{"formula": "ε1-Cu3Ge", "sg": "Pmmn", "case": "(001) surface, 9.0 Å film", "xc": "vdW-DF3-opt1", "average DOS within approximately ±0.2 eV of the Fermi level [states/eV per atom]": 0.321}
{"formula": "1T-PtS₂", "experiment": "band gap 0.95 eV (layer-type structure)", "xc": "DD-r2SCANH", "calculated largest eigenvalue gap in the neighborhood of the Fermi level [eV]": 1.173, "calculated gap between the highest occupied and lowest unoccupied levels [eV]": 1.173}
{"formula": "scandium tin silicide Sc₃Sn₂Si₃", "sg": "No. 189", "xc": "DFT-r2SCAN", "enthalpy of formation [eV atom⁻¹]": -0.4}
{"formula": "Pd3CuZn", "sg": "Cmcm", "xc": "PET-OMat-S (machine-learned potential)", "enthalpy of formation [eV atom⁻¹]": -0.3}
{"formula": "yttrium gold telluride Y₅AuTe₄", "case": "(001) surface slab, around 9 Å in thickness, indices relative to the ordered structure's axes, outermost Y exchanged for Sc", "xc": "DFT-HSE06", "average DOS within approximately ±0.2 eV of the Fermi level [states/eV per atom]": 0.482}
{"formula": "(112̄0) intermetallic CaHgSn surface", "sg": "No. 186", "case": "t_film = 9.6 Å", "xc": "DFT-HSE06", "remark": "doubtful: it includes the strain energy of another functional's geometry", "surface formation energy [J/m2]": 0.7}
{"formula": "ThSe₂Cl₂", "sg": "No. 12", "case": "freestanding sheet, N = 3 layers", "xc": "HSE06+D3(BJ)", "VBM depth below vacuum [eV]": 6.3}
{"formula": "pyrochlore In₂Ge₂O₇", "experiment": "In2Ge2O7 (C2/m): volume 12.73 Å³/atom (300 K, diffraction)", "xc": "TM", "volume [Å3/atom]": 11}
{"formula": "Mg7In", "sg": "C2/m", "case": "neutral In interstitial, 32-atom cell", "xc": "DFT-HSE06", "average DOS within approximately ±0.4 eV of the Fermi level [states/eV per atom]": 0.343}
{"formula": "yttrium tantalum niobium germanide Y₂TaNb₃Ge₄", "sg": "No. 21", "xc": "PET-OMAD-S (machine-learned potential)", "Hill-averaged shear modulus GH [GPa]": 35.15, "E_VRH [GPa]": 96.43, "maximum phonon frequency at Γ (simulation cell) [cm⁻¹]": 297.2, "enthalpy of mixing ΔH_mix from the I4/mmm end members YTa₂Ge₂ and YNb₂Ge₂ [meV/atom]": -0.922, "νH": 0.372, "aggregate compressional wave velocity VP [km/s]": 4.615}
{"formula": "PuRh3", "sg": "Pm-3m", "case": "(111) surface, 4.5 Å film", "xc": "SCAN+rVV10", "vacuum work function [eV]": 4.0}
{"formula": "(110) intermetallic MnFe₂CoNi₂ surface", "sg": "No. 99", "case": "t_film = 6.9 Å", "xc": "DFT-HSE06", "vacuum work function [eV]": 4.3}
{"formula": "iron aluminum germanide FeAlGe", "sg": "No. 131", "case": "gallium substitutional on aluminum (GaAl), 25% Ga substitution", "xc": "DFT-PBEsol", "average DOS within approximately ±0.4 eV of the Fermi level [states/eV per atom]": 0.671}
{"formula": "zinc indium aluminum oxide Zn₂InAl₃O₈", "sg": "No. 166", "case": "neutral aluminum on the zinc site (AlZn), 28 atoms per supercell", "xc": "DFT-HSE06", "calculated largest eigenvalue gap in the neighborhood of the Fermi level [eV]": 4.123, "calculated gap between the highest occupied and lowest unoccupied levels [eV]": 0.000}
{"formula": "intermetallic PtCu₃", "sg": "No. 166", "experiment": "PtCu3 (Pm-3m): formation enthalpy -43.2 kJ/mol", "xc": "DFT-PBEsol", "enthalpy of formation [eV atom⁻¹]": 0.0}
{"formula": "stannite Cu2ZnSiTe4", "sg": "I-42m", "case": "Se substituting for Cu, 1 in 10", "xc": "DFT-PBEsol", "remark": "doubtful", "total spin moment per cell [μ_B]": 0.176, "largest atomic spin magnetic moment [μ_B]": 0.024}
{"formula": "barium ruthenium nitride Ba₃RuN₃", "sg": "No. 176", "case": "(0001) surface, t_film = 8.2 Å", "xc": "DFT (LDA)", "vacuum work function [eV]": 1.8}
{"formula": "calcium platinum silicide Ca₃Pt₄Si₂", "sg": "No. 12", "case": "neutral platinum vacancy (VPt) (3-fold site), relative to the pure elements, supercell of 27 atoms", "xc": "DFT-r2SCAN", "formation enthalpy [eV]": 2.3}
{"formula": "X1-Lu₂SiO₅", "case": "gallium substitutional on silicon (GaSi), 1 out of 4", "xc": "WC", "total spin moment per cell [μ_B]": 1, "largest atomic spin magnetic moment [μ_B]": 0.465}
{"formula": "Sc2Se3", "sg": "R-3m", "case": "sheet, 2 layers", "xc": "SevenNet-0+D3(BJ) (machine-learned potential)", "cleavage energy [J/m2]": 0.4}
{"formula": "MAX-phase Nb₂GaC", "case": "zirconium substitutional on niobium (ZrNb), 1 out of 16", "xc": "DFT-r2SCAN", "average DOS within approximately ±0.4 eV of the Fermi level [states/eV per atom]": 0.383}
{"formula": "Ir3Co", "sg": "P-6m2", "case": "Al substituting for Co, 1 in 9", "xc": "PBEsol+DMFT", "remark": "doubtful: differences from other cells or methods may come from unequal k-meshes, smearings or other settings", "maximum long-time d-shell magnetic moment in the paramagnetic phase [μ_B]": 0.699, "highest instantaneous on-site magnetic moment of the d electrons [μ_B]": 1.621}
{"formula": "magnesium tin zinc oxide MgSn₄ZnO₆", "case": "freestanding sheet", "xc": "DFT-HSE06", "calculated largest eigenvalue gap in the neighborhood of the Fermi level [eV]": 3.255, "calculated gap between the highest occupied and lowest unoccupied levels [eV]": 3.255}
{"formula": "calcium silver gallium germanide Ca₂AgGa₃Ge₄", "sg": "No. 115", "xc": "PET-MAD-S 1.6 (machine-learned potential)", "enthalpy of formation [eV atom⁻¹]": -0.3}
{"formula": "PtPd14Cu", "sg": "Amm2", "case": "neutral Pt-on-Pd antisite (site 1 of 7), 48-atom cell", "xc": "r2SCAN+rVV10", "average DOS within approximately ±0.4 eV of the Fermi level [states/eV per atom]": 1.548}
{"formula": "mercury zinc telluride HgZn₅Te₆", "sg": "No. 146", "case": "neutral zinc on the tellurium site (ZnTe) (site 2 of 4), 24 atoms per supercell", "xc": "DFT-HSE06", "calculated largest eigenvalue gap in the neighborhood of the Fermi level [eV]": 0.439, "calculated gap between the highest occupied and lowest unoccupied levels [eV]": 0.000}
{"formula": "(110) intermetallic Nb₂MoCo surface", "sg": "No. 225", "case": "t_film = 4.4 Å", "xc": "DFT-r2SCAN", "average DOS within approximately ±0.2 eV of the Fermi level [states/eV per atom]": 0.914, "spin polarisation of the electronic states near the Fermi level [%]": 27.86, "largest atomic spin magnetic moment [μ_B]": 1.319}
{"formula": "HfSHBr", "case": "Ta substituting for Hf in a sheet, 1 in 9", "xc": "DFT-r2SCAN", "total spin moment per cell [μ_B]": 1, "largest atomic spin magnetic moment [μ_B]": 0.583}
{"formula": "(100) intermetallic Ti₂Pt surface", "sg": "No. 139", "case": "t_film = 9.4 Å", "xc": "rev-vdW-DF2", "remark": "doubtful: it includes the strain energy of another functional's geometry", "surface formation energy [J/m2]": 2.5}
{"formula": "intermetallic Ru₂Rh₃Pt₂", "sg": "No. 12", "xc": "DFT-HSE06", "volume [Å3/atom]": 14}
{"formula": "chromium silver zinc sulfide Cr₄AgZnS₈", "sg": "No. 216", "xc": "PBEsol+DMFT", "maximum long-time d-shell magnetic moment in the paramagnetic phase [μ_B]": 2.982, "highest instantaneous on-site magnetic moment of the d electrons [μ_B]": 3.234}
{"formula": "scandium aluminum gallium oxide Sc₆AlGaO₂", "sg": "No. 69", "xc": "DFT-r2SCAN", "average nearest-neighbor distance around Al (CN = 16) [angstrom]": 3.262}